With LDA, we obtain for a two-dimensional structure of monoclinic MoSSe (space group Cm, no. 8) (2L) an ionization potential of 5.33 eV. Calculations on the (100) surface of GeSi3 (space group Fmm2) (9.7 Å film, hydrogen-capped) with PBEsol yield an ionization potential of 4.61 eV. Calculations on the (110) surface plane of chalcopyrite MgSiN₂ (space group I4̄2d, no. 122) (9.8 Å slab) with PBEsol yield an ionization potential of 5.36 eV. With PBE, we obtain for the (001) surface of Ta3N5 (space group Cmcm) (5.2 Å film) an ionization potential of 5.26 eV. Experiment gives Ta3N5 (orthorhombic, Cmcm) an ionisation energy of 6.2 eV (nanostructure, UPS). With PBE+D4, we obtain for the (110) surface plane of B2 KCl (10.8 Å slab) an ionization potential of 5.57 eV. Experimentally, KCl (Fm-3m) has an ionisation energy of 8.6 eV (slow-electron absorption). With HSE06@PBE, we obtain for the (010) surface plane of orthorhombic GaAl₂P₂As (space group Imm2, no. 44) (7.8 Å slab) an ionization potential of 5.89 eV. With r2SCAN, we obtain for the (100) surface plane of tetragonal SnGeO₄ (space group I4̄m2, no. 119) (5.9 Å slab) an ionization potential of 6.60 eV. Calculations on the (10-10) surface of wurtzite AlN (space group P63mc) (10.7 Å film) with PBE+D3 yield an ionization potential of 5.55 eV. As measured, AlN (P63mc) has an ionisation energy of 9.5 eV (air-exposed epitaxial film, unchanged after sputter and anneal, synchrotron ARUPS).